Simulation summary

hexagonal Nb$_2$V$_3$Al [No. 194]
functional: DFT (r2SCAN)
volume: 15 Å³ per atom

orthorhombic Mg$_3$PdGa [No. 59]
functional: DFT (PBEsol)
volume: 19 Å³ per atom

monoclinic Fe$_3$Ni$_2$Cu [No. 5]
functional: DFT (PBEsol)
volume: 11 Å³ per atom

rhombohedral Ir [No. 166]
functional: DFT (PBEsol)
volume: 14 Å³ per atom
measured: Ir (Fm-3m): volume 14.15 Å³/atom (diffraction)

Ag3Cu7 [Pmmm]
functional: DFT (PBEsol)
volume: 13 Å³ per atom

tetragonal Fe$_4$Co$_3$Pd [No. 141]
functional: DFT (PBEsol)
volume: 12 Å³ per atom

tetragonal AgGa$_2$AsSe$_2$ [No. 119]
functional: r²SCAN+D4
volume: 24 Å³ per atom

SnPtGe [F-43m]
functional: r²SCAN+SOC
volume: 20 Å³ per atom

tetragonal Sr$_2$Zn$_3$As$_2$O$_2$ [No. 139]
functional: hybrid DFT (HSE06)
volume: 18 Å³ per atom

trigonal Ca$_3$ScTi$_2$O$_9$ [No. 164]
functional: DFT (PBEsol)
volume: 12 Å³ per atom

cubic Fe [No. 225]
functional: MACE-MPA-0 (machine-learned potential)
volume: 10 Å³ per atom
measured: volume 11.58 Å³/atom (diffraction)

PtNi6Cu [P4/mmm]
functional: MACE-MPA-0 (machine-learned potential)
volume: 12 Å³ per atom